Simulation summary

* LaOs2B2 (Fddd): r²SCAN net magnetic moment 0.00 μB per atom
* CsCuO (Cmcm): r²SCAN+rVV10 volume 25.2 Å³ per atom [measured: volume 25.60 Å³/atom (diffraction)]
* TaW2B4 (Immm): r²SCAN computed band gap 0.00 eV
* chalcopyrite MgSiP2 (I-42d): the study of doping limits (r²SCAN, against HSE06's band edges) p-type doping limit above the valence-band top 0.27 eV, n-type doping limit below the conduction-band bottom -0.42 eV, higher doping limit 0.27 eV
* Ca3Ir4Ge4 (I-43m), (411) slab: r²SCAN+rVV10 surface energy 1.58 J/m²
* BiBO3 (Cc): HSE06 computed least direct gap 4.88 eV
* LAU-type SiO2 at 365 K and 4 bar, Xe alone: VASP (rev-vdW-DF2) barrier through the crystal 9.73 RT, log10 of the Henry constant in mmol/(g bar) 1.10
* Ba2Ca2Hf2O7(O2) (P21): r²SCAN formation energy -3.20 eV per atom
* GaP:Mg ([Mg] = 10^17.4 cm⁻³, growth temperature 850 °C, anion share 0.7): our DFT code (r²SCAN) log10 of the holes per cm³ 17.36, acceptor level 0.0392 eV, supersaturation -0.631 eV
* TiN: the TiN(001) surface with 1 O and 2 H added, and 1 Ti removed, structure 0036f4: our DFT code (PBEsol) energy from the start -1.03 eV
* Pr3Cu4Ge4 (Immm): r²SCAN volume 19.1 Å³ per atom
* Ca3Au2 (R-3): PBE density 6.04 g/cm³, energy above competing phases -6 meV/atom, cohesive energy 3.09 eV/atom, states at Fermi level 0.55 per eV per atom
* GaAs, doped with 10^19.3 cm⁻³ Zn, grown at 500 °C with anion share 0.2 and 10^−1 bar of hydrogen, annealed at 400 °C: our DFT code (r²SCAN) (remark: in holes, at the solubility limit) log10 of the doping limit per cm³ 19.62
* Al in Ag at 400 °C and −1.5 GPa: PBEsol barriers and modes in the five-frequency model (remark: positive pressure is hydrostatic tension) log10 of the solute's D in cm²/s -15.18
* BiScO4 (P2/c): r²SCAN+rVV10 formation energy -2.21 eV per atom
* ThSnSb3 (P4/nmm): r²SCAN+rVV10 volume 29.3 Å³ per atom
* Ir(111)-supported Ir3Ru with an applied strain of +2% at 200 °C: VASP (RPBE) d-band centre -2.01 eV, lowest exchange energy with the second layer -0.29 eV, CO adsorption energy -1.67 eV, M-CO stretch of atop CO 504 cm⁻¹, C-O stretch of atop CO 2047 cm⁻¹
* LiRu2Al3 (Cmmm), (110) slab: r²SCAN+rVV10 work function 2.34 eV
* Li3VO4 (Pnma): r²SCAN formation energy -2.55 eV per atom
* BaNiGa (Pnma): r²SCAN volume 25.8 Å³ per atom
* VNiPt6 (Pm): r²SCAN computed band gap 0.00 eV
* BeAl2As2I2 (P-421m): HSE06+D3 computed band gap 2.69 eV
* TaNbMo (Fmm2), (001) slab: r²SCAN surface energy 2.56 J/m²
* HF with O=C(O)C(F)F as an additive (temperature 220 °C, pressure 10000 Pa): our DFT code (PBE-D3) (remark: the pressure is the additive's, beside 1,000 Pa of HF) helper's saddle energy on nitride -0.59 eV, helper's share of the nitride's rate 0.95, helper's saddle energy on oxide 0.01 eV, log10 of the nitride's etch rate in nm/min 0.64, log10 of the selectivity for nitride 4.59
* LiBaCuGe (P21/m), (100) slab: PBE surface energy 0.45 J/m²
* AlN: AlN with 1 C and 2 O added, and 2 N removed, in charge state −2, structure 219ca1: our DFT code (PBEsol) energy from the start -0.45 eV
* KIr2Sb2 (I4/mmm): r²SCAN volume 25.4 Å³ per atom
* CuI:Li ([Li] = 10^18.5 cm⁻³, growth temperature 350 °C, anion share 1): VASP (PBEsol with hybrid band edges) log10 of the holes per cm³ 19.48, acceptor level 0.150 eV, log10 of the compensating charge per cm³ 17.88, log10 of the solubility per cm³ 21.44, supersaturation -0.363 eV
* CsPtSb (P63/mmc), (0001) surface: PBE work function 1.51 eV
* PrPt3P (P4/nmm): r²SCAN formation energy -1.10 eV per atom
* YAuTe (F-43m): r²SCAN+rVV10 volume 29.3 Å³ per atom
* CaAlGeH (P3m1), (0001) slab: r²SCAN+rVV10 surface energy 0.90 J/m²